Crystal & Symmetry & System & Theory & Volume [A^3/atom] & lab value \\
\hline
Cd$_2$SnPbGe$_2$P$_2$As$_2$ & P1 & under biaxial strain of -0.8% in the (100) plane & r²SCAN & 24.3 & - \\
SbSeBr & P6$_3$mc & - & rev-vdW-DF2 & 30.1 & - \\
In2S & P-3m1 & - & LDA & 23.2 & - \\
Ga3Al2Bi5 & C2 & - & r²SCAN & 32.2 & - \\
Rh$_2$In$_2$Sn & P$\bar{3}$m1 & under biaxial strain of -1.5% in the (0001) plane & SevenNet-l3i5 (machine-learned potential) & 19.8 & - \\
Ga3AlAs2Sb2 & P3m1 & -2% biaxial strain in the (11-20) plane & PBEsol & 24.9 & - \\
K$_4$NiP$_2$S$_8$ & P$\bar{1}$ & - & r²SCAN+rVV10 & 25.0 & - \\
Ge3Si2C & I-4m2 & at 2.5 GPa & LDA & 17.2 & - \\
Heusler NbRu$_2$Al & - & under biaxial strain of +0.5% in the (001) plane & rev-vdW-DF2 & 14.7 & unstrained NbRu2Al (Fm-3m): volume = 14.43 Å³/atom (diffraction) \\
Al$_3$BN$_4$ & P$\bar{4}$3m & - & PBEsol & 9.2 & - \\
SrPdSb & P6$_3$/mmc & - & MS-B86bl & 27.8 & - \\
KHS & I4mm & - & LDA & 22.3 & - \\